DFT results

Sr2P (Pnnm) by DFT (PBEsol) → unit-cell edge length a 7.153 Å, lattice constant b 7.169 Å, c 4.408 Å, density 3.030 g/cm³, mean nearest-neighbor separation 3.003 Å
Mo3RhPt2 (P4/mmm) by TM → DOS within ~0.2 eV of EF 0.713 states/eV per atom
Mg2Cd2S3Se (P3m1) by PET-OMat-S (machine-learned potential) → G_Hill 17.47 GPa, VRH-averaged elastic modulus E 47.04 GPa, elastic stiffness c11 75.57 GPa, elastic stiffness c12 42.22 GPa, elastic stiffness c13 35.65 GPa, elastic stiffness c33 80.67 GPa
Si2ClF5 (I4mm) by DFT (r2SCAN) → lowest Γ-point phonon frequency excluding acoustic modes (imaginary reported as negative) -65.38 1/cm, direction-averaged optical dielectric constant 2.047, mean long-wavelength refractive index 1.431, birefringence Δn (ne − no) -0.007
MgSc2Zr (P4mm) by DFT-LDA → volume 21.9 Å³/atom
ordered Sr0.2Ca0.8O (C2/m), under biaxial strain of -1.6% in the (001) plane by rigid-ion Morse (force field) → E_strain 4.872 meV/atom, direction-averaged in-plane stress σip (positive for tension) -3.527 GPa
Ti3Zn2Ga (P-3m1) by LDA (VWN) → DOS within ~0.2 eV of EF 0.959 states/eV per atom
FeGe2 (I4/mcm), under biaxial strain of +0.8% in the (110) plane by DFT (r2SCAN) → lowest Γ-point phonon frequency excluding acoustic modes (imaginary reported as negative) 126.5 1/cm
Ta3C2 (R-3m) by DFT (PBEsol) → calculated band gap 0.00 eV
Ba2AlTaO6 (Fm-3m), +1% uniaxial strain parallel to [001] by DFT (PBEsol) → E_strain 0.669 meV/atom, uniaxial stress σ (positive in tension) 1.851 GPa
In2S3 (R-3c), applied [0001]–[1-100] shear of +1.5% by hybrid DFT (HSE06) → lowest Γ-point phonon frequency excluding acoustic modes (imaginary reported as negative) 63.76 1/cm
SrPbF6 (P312) by MS0 → formation enthalpy -2.66 eV per atom
SrAl2Te4 (P4/nbm), under biaxial strain of -1% in the (110) plane by DFT (r2SCAN) → volume 33.3 Å³/atom
WPt2Ni (Pmmm) by DFT (r2SCAN) → volume 14.1 Å³/atom
ordered Ba0.5Sr0.5Te (R-3m), uniaxial [11-20] strain of +3%, laterally clamped by PBEsol+D3 → E_strain 6.349 meV/atom, uniaxial stress σ (positive in tension) 1.747 GPa
Hf2TaAl (P4/mmm) by MACE-MPA-0 (machine-learned potential) → G_Hill 59.72 GPa, VRH-averaged elastic modulus E 158.4 GPa, elastic stiffness c11 213.9 GPa, elastic stiffness c12 111.8 GPa, elastic stiffness c13 137.3 GPa, elastic stiffness c33 173.1 GPa
In4Al2AsBi5 (P3m1) by DFT (PBEsol) → elastic stiffness c44 16.11 GPa, νH 0.300, speed of sound (longitudinal, polycrystalline) 3.142 km s⁻¹, vt (polycrystal) 1.680 km s⁻¹, Debye temperature from elastic wave velocities 172.0 K
ScV2N (Cmmm) by PET-MAD-S 1.6 (machine-learned potential) (remark: without LO-TO splitting) → highest Γ-point phonon frequency 644 1/cm
Cd4SSe2Te (R3m) by hybrid DFT (HSE06) → DOS within ~0.2 eV of EF 0.103 states/eV per atom
NaLi3B2F10 (C2/m), -0.5% biaxial strain in the (001) plane by PET-OMat-S (machine-learned potential) → volume 11.3 Å³/atom
Y3Tl3S3TeSe2 (Cm) by DFT (r2SCAN) → ε(0) 22.9
Sr4PbS5 (I4/m) by DFT (r2SCAN) → direction-averaged optical dielectric constant 5.353, mean long-wavelength refractive index 2.314, birefringence Δn (ne − no) 0.180
Co2SnSi2 (P-3m1) by PBEsol+DMFT → maximum PM-phase persistent d-shell moment 0.077 Bohr magnetons, largest instantaneous d-shell magnetic moment 1.306 Bohr magnetons, quasiparticle mass renormalization 1.230
AgAlTe2 (Pmn21), +1.6% (100) biaxial strain, out-of-plane dimension fixed by DFT-LDA → DOS within ~0.2 eV of EF 0.030 states/eV per atom, E_strain 5.154 meV/atom, direction-averaged in-plane stress σip (positive for tension) 1.714 GPa
BeCd2ZnTe4 (R3m) by DFT-LDA → electron effective mass 0.08 m_0
TiNb2B4 (Immm) by hybrid DFT (HSE06) → volume 10.1 Å³/atom
Ta2Co3Ni (R-3m) by EAM (force field) → G_Hill 70.86 GPa, VRH-averaged elastic modulus E 188.8 GPa, largest normal-mode wavenumber at the simulation cell's Brillouin-zone center 421.9 1/cm, νH 0.332, speed of sound (longitudinal, polycrystalline) 4.696 km s⁻¹, vt (polycrystal) 2.354 km s⁻¹
C54 TiGe2 (Fddd), under biaxial strain of -1% in the (001) plane by DFT-LDA → volume 14.9 Å³/atom; vs experiment: unstrained TiGe2 (Fddd): volume = 15.97 Å³/atom (diffraction)
In5NP2As2 (R3m) by DFT (PBEsol) → volume 24.4 Å³/atom
Ba3B2Hf3O12 (P-62m) by r2SCAN+D3(BJ)-ATM (remark: doubtful) → harmonic mean of the directional hole effective masses 2.737 m_0
AlB2-type ScB2 (P6/mmm) by DFT-LDA → volume 9.6 Å³/atom; vs experiment: volume = 10.08 Å³/atom (diffraction)
SrLaAu2P2 (P-3m1) by vdW-DF3-opt2 → DOS within ~0.2 eV of EF 0.374 states/eV per atom